Computed values

When a (100) slab of Co$_2$Si$_2$TaTi (Pmn2$_1$) (5.5 Å thick film) is calculated with MACE-MPA-0 (machine-learned potential), the surface energy per unit area is 2.80 J/m2.
When CdMgS$_2$ (R$\bar{3}$m) is calculated with r2SCAN meta-GGA, the volume is 19.0 A^3/atom.
When Al$_6$As$_3$P$_2$Sb (Cm) is calculated with DFT (PBE) (remark: doubtful), the reciprocal of the direction-averaged inverse hole effective mass is 0.285 m_0.
We ran DFT (PBEsol) on a (010)-cut slab of PPd$_3$ (thickness ~7 Å, Au replacing the outermost Pd atoms) and found that its ⟨d$_{NN}$⟩ is 2.317 Å, its thickness excluding van der Waals radii is 6.196 Å and its distance from a substituted site to the nearest host atom in the film is 2.371 Å.
When the (11-20) surface of CuPt-ordered Ga2PAs (R3m) (7.8 Å film) is calculated with DFT (PBEsol), the ionisation energy is 5.15 eV.
We ran r2SCAN meta-GGA on Ge5Si3 (P3m1) and found that its unit cell dimension a is 3.935 Å and its cell length c is 12.90 Å.
When CGeSi$_2$ (P3m1) is calculated with DFT (PBEsol), the density of electronic states g(E) within roughly 0.2 eV on either side of the Fermi level is 0.256 states/eV per atom and the avg. Fermi velocity v$_F$ is 5.516 10⁵ m/s.
We ran DFT-LDA on a (100) slab of Mo$_2$W$_3$ (C2/m) (19.5 Å thick film) and found that its work function is 4.60 eV.
We ran PBE+D3(BJ) on rock-salt indium nitride (Fm$\bar{3}$m) (remark: doubtful) and found that its density of electronic states g(E) within roughly 0.4 eV on either side of the Fermi level is 0.044 states/eV per atom.
When wolframite indium tantalate (P2/c) is calculated with optB86b-vdW (remark: doubtful: it includes the strain energy of another functional's geometry), the formation energy is -2.56 eV/atom.
We ran DFT (PBE) on a neutral Ga vacancy (site 2 of 2) in Ga2AlInO6 (R3) (40-atom cell) and found that its net magnetic moment of the simulation cell (spin only) is 3 μB and its largest local magnetic moment (spin contribution) is 0.240 μB.
When P-site Si (SiP) (site 1 of 3) in Al$_2$As$_2$In$_3$P$_3$ (Cm) (11.1% Si doping) is calculated with r2SCAN+D3(BJ), the calculated largest energy gap near the Fermi level is 1.396 eV and the calculated electronic gap between occupied and empty levels is 0.000 eV.
We ran RPBE on Cu (copper) (Fm$\bar{3}$m) and found that its density of electronic states g(E) within roughly 0.2 eV on either side of the Fermi level is 0.300 states/eV per atom and its avg. Fermi velocity v$_F$ is 11.18 10⁵ m/s.
When a (010) slab of AgAu (Pmmn) (10.1 Å thick film) is calculated with DFT (PBE) (remark: doubtful: it includes the strain energy of another functional's geometry), the surface energy per unit area is 0.81 J/m2.
When Zn-site In (InZn) in B2 AuZn (1-in-16 replacement) is calculated with rSCAN, the density of electronic states g(E) within roughly 0.4 eV on either side of the Fermi level is 0.223 states/eV per atom.
When Ge$_3$Si$_2$Sn (Cm) is calculated with PET-OMat-S (machine-learned potential), the formation energy is 0.06 eV/atom.
When a neutral Ta vacancy in TaNbN (P31m) (27-atom cell) is calculated with r2SCAN meta-GGA, the density of electronic states g(E) within roughly 0.4 eV on either side of the Fermi level is 0.360 states/eV per atom.
We ran DFT (PBEsol) on a neutral Co vacancy in CoSn2 (I4/mcm) (24-atom cell) and found that its average outward displacement of the defect's nearest neighbors is 0.004 Å and its displacement d$_{max}$ of the most displaced host atom is 0.044 Å.
We ran PET-OMat-S+D3(BJ) (machine-learned potential) on a (11$\bar{2}$0) slab of Al$_2$NP (R3m) (6.9 Å thick film) and found that its surface energy per unit area is 0.82 J/m2.
We ran DFT (PBEsol) on a neutral P vacancy (next to 2 Ga and 2 In) in In2Ga2AlP5 (Cm) (30-atom cell, from the pure elements) and found that its formation enthalpy is 2.72 eV.
We ran DFT (PBEsol) on Ge substituting for B in BPS4 (I-4) (1 in 5) and found that its calculated largest energy gap near the Fermi level is 1.653 eV and its calculated electronic gap between occupied and empty levels is 0.113 eV. In the lab, undoped BPS4 (alloy, Ibam) shows a band gap of 3.3 eV (UV-vis-NIR spectroscopy).
When B2 RuSc is calculated with DFT (PBE), the density of electronic states g(E) within roughly 0.2 eV on either side of the Fermi level is 0.961 states/eV per atom and the avg. Fermi velocity v$_F$ is 4.991 10⁵ m/s.
We ran PW91 on the (11-20) surface of Cd3SeTe2 (P3m1) (8.9 Å film) and found that its ionisation energy is 5.36 eV.
We ran DFT (PBE) on the (0001) surface of alpha-Ga2O3 (R-3c) (9.0 Å film) and found that its conduction band minimum below the vacuum level is 3.94 eV. Experiment gives Ga2O3 (C2/m) an electron affinity of 4 eV (approximate).